Computed values

DFT-LDA run on Bi2SeSI2 in Pmc2_1 finished: cell volume per atom = 30.1 Å^3/atom
PET-OMAD-S (machine-learned potential) run on TiMo2 in Fmmm finished: cell volume per atom = 15.4 Å^3/atom
PBE+D3(BJ) run on NbMoSe4 in Cm finished: cell volume per atom = 20.0 Å^3/atom
PET-OMAD-S (machine-learned potential) run on HfNb2C3 in C2/m finished: cell volume per atom = 11.4 Å^3/atom
GGA-PBE run on wurtzite BeTe in P63mc finished: cell volume per atom = 22.7 Å^3/atom
GGA-PBE run on Sc4InAlN6 in C2/m finished: cell volume per atom = 11.3 Å^3/atom
MACE-MPA-0 (machine-learned potential) run on Ru2Co4PtGe2Si2 in P3m1 finished: cell volume per atom = 13.3 Å^3/atom
MACE-MPA-0 (machine-learned potential) run on cubic CsPbCl3 in Pm-3m finished: cell volume per atom = 38.1 Å^3/atom; vs lab value: volume = 35.22 Å³/atom (diffraction)
GGA-PBEsol run on Au2In4AgSn3 in Amm2 finished: cell volume per atom = 22.8 Å^3/atom
GGA-PBE run on ordered CdS0.5Te0.375Se0.125 in P3m1 finished: cell volume per atom = 30.2 Å^3/atom
SevenNet-l3i5 (machine-learned potential) run on InAl3P4 in Cm finished: cell volume per atom = 22.2 Å^3/atom
PBE+D3(BJ) run on ordered InTe0.5Se0.5 in R3m finished: cell volume per atom = 31.9 Å^3/atom
DFT-LDA run on zincblende HgTe finished: cell volume per atom = 33.7 Å^3/atom; vs lab value: volume = 33.85 Å³/atom (diffraction)
GGA-PBEsol run on WCoB in Pnma finished: cell volume per atom = 10.0 Å^3/atom; vs lab value: volume = 10.20 Å³/atom (diffraction)
r2SCAN+D3(BJ) run on WReS4 in C2/m finished: cell volume per atom = 17.8 Å^3/atom
MEAM (force field) run on L12 CuPt3 in Pm-3m finished: cell volume per atom = 14.4 Å^3/atom
GGA-PBE run on HfTaC2 in R-3m finished: cell volume per atom = 11.8 Å^3/atom
GGA-PBE run on Ni2GeSi in Pmm2 finished: cell volume per atom = 12.6 Å^3/atom
GGA-PBEsol run on CaSnO3 in R-3 finished: cell volume per atom = 13.3 Å^3/atom; vs lab value: volume = 13.29 Å³/atom (diffraction)
PET-MAD-S 1.6+D3(BJ) (machine-learned potential) run on alpha-cristobalite GeO2 finished: cell volume per atom = 14.2 Å^3/atom; vs lab value: GeO2 (P42/mnm): volume = 9.26 Å³/atom (diffraction)
GGA-PBEsol run on ordered ZrSi0.5Ge0.5O4 in Pmmm finished: cell volume per atom = 10.9 Å^3/atom
EAM (force field) run on Al2Cu in C2/m finished: cell volume per atom = 13.7 Å^3/atom; vs lab value: Al2Cu (I4/mcm): volume = 14.96 Å³/atom (diffraction)
GGA-PBEsol run on ScZnAlO4 in Imma finished: cell volume per atom = 10.7 Å^3/atom
PET-OMat-S (machine-learned potential) run on Fe3Ni2 in R-3m finished: cell volume per atom = 11.4 Å^3/atom
r²SCAN run on HfZr7C3N5 in Cm finished: cell volume per atom = 12.4 Å^3/atom
PET-MAD-S 1.6 (machine-learned potential) run on ordered Sn0.125Si0.25Ge0.625 in P-42m finished: cell volume per atom = 23.5 Å^3/atom
GGA-PBE run on VRuCoNiSi8 in Cm finished: cell volume per atom = 14.1 Å^3/atom
r2SCAN+D3(BJ) run on SnSeS in P2/m finished: cell volume per atom = 24.7 Å^3/atom
GGA-PBEsol run on antifluorite Rb2Se in Fm-3m finished: cell volume per atom = 41.8 Å^3/atom; vs lab value: volume = 42.97 Å³/atom (diffraction)
PET-MAD-S 1.6 (machine-learned potential) run on delafossite PdCoO2 in R-3m finished: cell volume per atom = 10.2 Å^3/atom
GGA-PBEsol run on L12 NiAu3 in Pm-3m finished: cell volume per atom = 15.4 Å^3/atom
SevenNet-0 (machine-learned potential) run on beta-SbO2 finished: cell volume per atom = 13.7 Å^3/atom; vs lab value: volume = 12.66 Å³/atom (diffraction)